Compound & Symmetry & Case & Functional & Result & measured \\
\hline
trigonal Ge2Ga2S5 & P-3m1, No. 164 & - & rev-vdW-DF2 & mean atomic volume 19.3 Å^3/atom & - \\
monoclinic NiPS3 & C2/m, No. 12 & +0.5% biaxial strain in the (001) plane & r2SCAN & directional harmonic mean hole mass ⟨1/mh*⟩⁻¹ 1.028 m_e; largest local magnetic moment (spin contribution) 1.363 μ_B & unstrained NiPS3 (monoclinic layered honeycomb, C2/m): ordered moment = 1.05 μB (for Ni, quoted from earlier experiment) \\
rhombohedral OsMgO3 & R-3, No. 148 & - & PBE & density of states N(E) averaged over approximately EF ± 0.2 eV 0.450 states/eV per atom; largest local magnetic moment (spin contribution) 0.836 μ_B & - \\
SnGe3 & P63mc & +1% biaxial strain in the (0001) plane & PBE & mean atomic volume 27.6 Å^3/atom & - \\
tetragonal Pb3GeSn2 & I-4m2, No. 119 & at 3 GPa & PBEsol & unit-cell edge length a 4.542 angstrom; c-axis length 19.32 angstrom; density 7.763 g cm⁻³; mean NN distance 2.764 angstrom; average of the 4 shortest interatomic distances from the Pb site 2.785 angstrom & - \\
monoclinic Ga3PAs2 & Cm, No. 8 & -2% uniaxial strain along [010] & GFN1-xTB (tight binding) & frequency of the lowest Γ-point optical mode (negative values denote imaginary frequencies) 53.47 cm-1 & - \\
rhombohedral In2TeSe & R3m, No. 160 & - & LDA & ΔHf -0.39 eV per atom & - \\
orthorhombic ZrHf3CN3 & Pmm2, No. 25 & -3% biaxial strain in the (001) plane, other dimensions held & PET-MAD-S 1.6 (machine-learned potential) & E(ε) − E(0) 40.48 meV/atom; average in-plane stress (tensile positive) -19.40 GPa & - \\
cubic Na2O & Pn-3m, No. 224 & on the lattice of Ag2O & rSCAN & theoretical E_gap 1.16 eV & - \\
tetragonal VTaO5 & I4mm, No. 107 & - & PBEsol & theoretical E_gap 0.16 eV & - \\
filled skutterudite Fe4LaSb12 & - & +0.75% biaxial strain in the (111) plane & PBEsol & magnetic moment 0.05 μB/atom & - \\
15R-SiC & R3m & +1.2% biaxial strain in the (0001) plane & revTPSS & mean atomic volume 10.6 Å^3/atom & unstrained SiC (P3m1): volume = 10.35 Å³/atom (diffraction) \\